Experiment gives unstrained Li3N (P6/mmm) a static permittivity of 6 (along c, infrared reflectivity). When lithium nitride (Li3N) (P6/mmm, no. 191) (-3% biaxial strain in the (10-10) plane) is calculated with DFT (PBEsol), the static permittivity is 11.4.
When PbSi2C3 (P63mc, no. 186) is calculated with PET-OMat-S (machine-learned potential), the volume is 13.0 Å³/atom.